First-principles data

| crystal | symmetry | system | functional | result | lab value |
|---|---|---|---|---|---|
| wurtzite CdSe | P63mc | - | optB88-vdW | C33 75.8 GPa; C44 11.2 GPa; C66 12.4 GPa | C33 = 83.6 GPa (hexagonal), C44 = 13.2 GPa (at room temperature, on a single crystal), C66 = 14.3 GPa (hexagonal, 298 K, ultrasound) |
| B20 FeGe | P213 | - | rVV10 | spin magnetic moment of Fe 1.15 μB | ordered moment = 1 μB (cubic B20, for Fe, quoted from earlier work) |
| Pb2O3 | P2_1/c, #14 | on the r2SCAN structure | an optimally tuned hybrid with spin-orbit coupling | calculated bandgap energy 2.1 eV | - |
| Ba3Dy2P4S16 | Pbcn, #60 | - | PBE | lattice parameter along the a axis 19.409 angstrom; lattice constant b 10.429 angstrom; c lattice constant 12.784 angstrom | a = 19.112, b = 10.265, c = 12.602 Å (293 K, diffraction, on the paper's own axes) |
| Na2ZnGe2Se6 | I4/mcm, #140 | on the r2SCAN+rVV10 structure | HSE06 with spin-orbit coupling | calculated E_g^dir 2.38 eV | - |
| NbMn2 | P63/mmc | - | r2SCAN+rVV10 | lattice parameter along the a axis 5.002 angstrom; c lattice constant 8.013 angstrom | a = 4.87, c = 7.97 Å (C14) |
| InI | Cmcm | - | revTPSS | calculated bandgap energy 1.1 eV | - |
| LiZnN | F-43m, #216 | on the r2SCAN structure | CAM-B3LYP | calculated bandgap energy 4.8 eV | band gap = 1.98 eV (photoacoustic spectroscopy) |